Computed values

| crystal | space group | system | method | remark | result | experiment |
|---|---|---|---|---|---|---|
| chalcopyrite BCuS2 | - | Ru(Cu) center, substituted fraction x = 1/10 | DD-PBE0 | - | calculated widest DOS gap near the Fermi level E_F 1.248 eV; calculated highest occupied to lowest unoccupied eigenvalue gap 1.248 eV; total magnetic moment per cell 1 μB; max. atomic spin moment m_s 0.666 μB | undoped BCuS2 (I-42d): band gap = 3.61 eV (powder, UV-Vis diffuse reflectance) |
| AgPd2Sc4 | #166 | (0001) slab, slab thickness = 7.4 Å | MGGAC | - | electronic density of states near the Fermi level (within about 0.2 eV) 0.711 states/eV per atom | - |
| AuInNi2 | #123 | neutral V(Ni) center, 32 atoms per supercell | r2SCAN | doubtful: the average over energy may be far from the value at the Fermi level itself, and can even change the other way | electronic density of states near the Fermi level (within about 0.4 eV) 0.548 states/eV per atom | - |
| Fe4Pd3Ni | C2/m | (010) surface, 5.4 Å film | HSE06 | - | workfunction 4.12 eV | - |
| Cu3Pt2Ag4 | Fmm2 | - | r2SCAN | - | mean interatomic distance between copper and its 12 nearest neighbouring atoms 2.760 angstrom | - |
| Sc3Te4 | #12 | (110) slab, slab thickness = 11.6 Å | r2SCAN | - | surface energy per unit area 0.59 J m-2 | - |
| C4CsKN4Ni | #15 | neutral V(K) center, 44 atoms per supercell | LDA | - | total magnetic moment per cell 1 μB; max. atomic spin moment m_s 0.273 μB | - |
| Al6BaPt4 | #187 | neutral V(Pt) center (8-fold site), 33-atom supercell, elemental reference states | r2SCAN | - | E_f 2.89 eV | - |